Simulation summary

ordered Mg₀.₂₅Cd₀.₅Zn₀.₂₅Te [#160]
functional: r²SCAN+D4
remark: doubtful: it includes the strain energy of another functional's geometry
formation energy: -0.65 eV per atom

YV₂Sn₂ [#139]
functional: LAK
remark: doubtful: it includes the strain energy of another functional's geometry
formation energy: -0.11 eV per atom

Ni₂CoGa [#216]
functional: r²SCAN
formation energy: -0.16 eV per atom

TaZnSi₂ [#123]
functional: r²SCAN
formation energy: 0.15 eV per atom

ordered ScSi₁.₅Ge₀.₅ [#166]
functional: GGA-PBEsol
formation energy: -0.35 eV per atom

Ru₆AlSi [#123]
functional: r²SCAN
formation energy: 0.03 eV per atom

ordered CdS₀.₂₅Se₀.₅Te₀.₂₅ [#38]
functional: SCAN
remark: doubtful: it includes the strain energy of another functional's geometry
formation energy: -0.63 eV per atom

Mg₂ZnHg₃Se₃Te₃ [#8]
functional: r²SCAN
formation energy: -0.63 eV per atom

TaPtSe₃Te [#8]
functional: rVV10
formation energy: -0.41 eV per atom

Ti₃InC [#65]
functional: r²SCAN
formation energy: -0.61 eV per atom

TaWMo [#38]
functional: SG4
remark: doubtful: it includes the strain energy of another functional's geometry
formation energy: -0.11 eV per atom

Mo2Rh3Ag3 [Amm2]
functional: MACE-MPA-0 (machine-learned potential)
formation energy: 0.28 eV per atom

Ti4InAlC2 [P-6m2]
functional: DFT-LDA
remark: doubtful: it includes the strain energy of another functional's geometry
formation energy: -0.77 eV per atom

MoTe2 [P63mc]
functional: r²SCAN+rVV10
formation energy: -0.30 eV per atom
measured: MoTe2 (P21/m): formation enthalpy = -84 kJ/mol (powder, 298.15 K, quoted from O'Hare and Hope)

BeO₂ [#205]
functional: DFT-LDA
formation energy: -1.79 eV per atom

Ga₂Al₂N₃As [#8]
functional: MACE-MPA-0 (machine-learned potential)
formation energy: -0.54 eV per atom